Simulation summary

Compound, Symmetry, Case, lab value, Method, Remark, Result
rock-salt PbTe, #225, "+3.6% [111] uniaxial strain, lateral dimensions fixed", "unstrained PbTe (rocksalt, Fm-3m): highest zone-centre phonon 31.46 cm⁻¹ (296 K, inelastic neutron scattering)", SevenNet-0 (machine-learned potential), without LO-TO splitting, ω_max(Γ) 40 cm⁻¹
Cs2PdH2, #139, -, -, r²SCAN, -, average volume per atom 27.0 Å³ per atom
Li3Ti3Ir3SnSi2, #44, -, -, DSH, -, calculated electronic band gap 1.79 eV
Mg3BN3, #123, +2% strain applied along the [001] axis, -, GGA-PBEsol, -, "energy difference ΔE with respect to the unstrained lattice 3.020 meV per atom; σ (uniaxial, tension positive) 4.799 GPa"
D03 Fe3Ge, -, +2.4% strain applied along the [111] axis, -, WC, -, calculated electronic band gap 0.00 eV
Au2InGaSe4, #121, -, -, optB88-vdW, -, lowest zone-center optical phonon frequency (negative if imaginary) -26.94 cm⁻¹
NiSi, Pmmn, +3% shear strain between [010] and [100], "NiSi (Pnma): highest zone-centre phonon 398 cm⁻¹ (film, Raman scattering at room temperature)", BEEF-vdW, without LO-TO splitting, ω_max(Γ) 402 cm⁻¹
Cr2Ru3Ir3, #69, -, -, PBEsol+DMFT, -, largest persistent d-electron local moment in the paramagnet 0.805 μ_B; highest instantaneous on-site magnetic moment of the d electrons 2.230 μ_B; quasiparticle mass renormalization 1.499
Ti2NbSi2, P4/mbm, -, -, GGA-PBEsol, -, average volume per atom 15.0 Å³ per atom
Zr2RuHg, P4/mmm, -, -, r²SCAN, without LO-TO splitting, ω_max(Γ) 219 cm⁻¹
NbOsSb, F-43m, -, -, r²SCAN, -, lowest zone-center optical phonon frequency (negative if imaginary) 190.7 cm⁻¹; Tr(κ_L)/3 at 300 K 26.00 W m-1 K-1; direction-averaged lattice contribution to the thermal conductivity at 300 K with every element isotopically pure 26.44 W m-1 K-1
Na2HgSiS3Se, #8, -, -, HSE, -, average Na-site bond length (4 nearest neighbors) 2.851 Å
Ca2LaTaO6, R-3, -, -, SevenNet-0 (machine-learned potential), -, formation energy per atom -3.14 eV atom⁻¹
PtAl3, #194, -, -, r2SCAN+rVV10, -, average volume per atom 15.7 Å³ per atom
ordered Cd0.2Mg0.8O, #119, -, -, MACE-MPA-0 (machine-learned potential), -, isotropic shear modulus μ (Hill approximation) 39.59 GPa; Hill Young's modulus E_H 105.3 GPa; single-crystal elastic constant C11 176.2 GPa; single-crystal elastic constant C12 43.74 GPa; single-crystal elastic constant C13 91.13 GPa; single-crystal elastic constant C33 127.7 GPa
YAlF6, Fm-3m, -, -, PET-MAD-S 1.6 (machine-learned potential), -, average volume per atom 15.8 Å³ per atom
CdHgZn2Te4, #111, -, -, Stillinger-Weber (force field), -, isotropic shear modulus μ (Hill approximation) 18.30 GPa; Hill Young's modulus E_H 48.64 GPa; single-crystal elastic constant C11 67.95 GPa; single-crystal elastic constant C12 40.70 GPa; single-crystal elastic constant C13 36.32 GPa; single-crystal elastic constant C33 64.99 GPa
La2ScInO6, R-3, on the lattice of La2AlInO6, -, GGA-PBEsol, -, calculated electronic band gap 4.45 eV
HfTaCN, #51, -, -, SCAN, -, density of states within about 0.2 eV of the Fermi energy 0.262 states/eV per atom
ZrRuAg2, I4/mmm, -, -, GGA-PBEsol, -, B_0 166 GPa
Mg3STe2, #44, -, -, r2SCAN+rVV10, -, hole effective mass (harmonic mean over directions) 0.697 m0
CuBiTe, Pmn21, -, -, GGA-PBEsol, doubtful, density of states within about 0.2 eV of the Fermi energy 0.327 states/eV per atom
CuMnAs, #129, ε_biax = -3% in the (001) plane, -, r²SCAN, not the ground state; doubtful: it relaxed to a cell whose proportions differ from the given one's by over 8%, average volume per atom 14.8 Å³ per atom
BaMgH2O2At2, #8, -, -, HSE, without LO-TO splitting, ω_max(Γ) 3761 cm⁻¹
CsKBrI, #160, -, -, HSE, -, calculated electronic band gap 4.83 eV
Mg2HfZrCu4, #123, -, -, GGA-PBEsol, -, lowest zone-center optical phonon frequency (negative if imaginary) 63.84 cm⁻¹; ρ_ph(300 K) in the ab plane 16.31 μΩ-cm; phonon-limited resistivity along the c axis at 300 K 15.97 μΩ-cm; λ 0.273; electronic mean free path at T = 300 K 9.063 nm
AsNO, #24, -, -, r²SCAN, without LO-TO splitting, ω_max(Γ) 991 cm⁻¹
ordered CdSe0.5Te0.5, #156, -, -, r²SCAN, without LO-TO splitting, ω_max(Γ) 191 cm⁻¹
Sr2CaSbBrCl2, #123, -, -, DFT-LDA, doubtful: it includes the strain energy of another functional's geometry, ΔE_mix vs. P4/mmm Sr2CaSbBr3 and P4/mmm Sr2CaSbCl3 1.589 meV per atom
Sr5Ca3N4Se, #8, -, -, r2SCAN+D3(BJ)-ATM, doubtful: the cell and its end members may not have kept one structure, ΔE_mix vs. F-43m Ca8N4Se and F-43m Sr8N4Se -17.73 meV per atom
LaNaOSe, #129, -, -, r2SCAN+D3(BJ), doubtful, conduction-band effective mass 0.54 m0
BaMgF2, #166, -, -, DFT-LDA, -, average volume per atom 22.3 Å³ per atom